Simulation summary

| crystal | space group | case | measured | functional | remark | result |
|---|---|---|---|---|---|---|
| Li₂BaGeTe₄ | I4̄2m, tetragonal | - | - | r2SCAN+rVV10 | - | formation energy -1.02 eV per atom |
| Sc2O3 | Pbcn | - | Sc2O3 (cubic, Ia-3): band gap 6.0 eV | HSE | - | calculated band gap 5.41 eV |
| In₂TeS₄ | I4/m, tetragonal | - | - | r2SCAN+rVV10 | - | calculated least direct gap 2.16 eV |
| VB2 | R-3m | - | VB2 (P6/mmm): bulk modulus 286 GPa | r²SCAN | - | bulk modulus 275 GPa |
| CoNiGaSnGe | P3m1, trigonal | - | - | r²SCAN | - | volume 15.0 Å³ per atom |
| Na₂Th₈(CN₂)₅N₈ | R3̄m, rhombohedral | pH: 7 | - | a Pourbaix diagram (r2SCAN, with tabulated energies of ions and oxides) | - | driving force to decompose in water at pH 7 and 1.23 V 3.17 eV per atom; share of its atoms other than O and H that dissolve or leave as gas at pH 7 and 1.23 V 76 %; volume of the solids with oxygen that it turns into at pH 7 and 1.23 V, over its own 0.7 |
| Ni3Zn | Pm-3m | - | - | r²SCAN | - | formation energy -0.10 eV per atom |
| Mn₄Co₅Sb₄ (manganese cobalt antimonide) | I4/m, tetragonal | - | - | r²SCAN | - | bulk modulus 54 GPa |
| nickel(II) chromite | P4₃2₁2, tetragonal | - | NiCr2O4 (Fddd): ordered moment 1.83 μB (for Ni, 2 K, neutron powder diffraction); NiCr2O4 (spinel, Fd-3m): saturation moment per atom 0.043 μB | r2SCAN+U | the magnetic order is undecided | largest atomic moment 2.43 μB; magnetisation 0.16 T |
| LiScTe2 | R-3m | (0001) surface, another cut | - | r²SCAN | may be polar | surface energy 0.73 J/m² |
| NH4Cu2Mg2Cl7 | Pc | - | - | r²SCAN | - | formation energy -1.17 eV per atom |
| Nb₂N₃ (niobium nitride) | P4̄m2, tetragonal | (001) slab | - | r²SCAN | - | surface energy 1.48 J/m² |
| TaW8Pt | P4/nmm | (001) surface | - | r²SCAN | on (001), next to Pt | barrier to splitting gaseous H2O in r2SCAN 0.17 eV; barrier to splitting adsorbed H2O in r2SCAN 0.74 eV; transition-state energy for splitting H2O in r2SCAN 0.17 eV; energy of H2O's fragments side by side in r2SCAN -0.61 eV |
| c-trizirconium tetranitride | I4̄3d, cubic | (211) slab | - | r²SCAN | may be polar | surface energy 2.08 J/m² |
| aluminum monophosphide | Pbca, orthorhombic | - | - | DD-RSH-CAM | - | calculated excess of the least direct gap over the band gap by DD-RSH-CAM 0.25 eV |
| ZnBeSe₂ (zinc beryllium selenide) | Pm, monoclinic | - | - | r²SCAN | - | formation energy -0.86 eV per atom |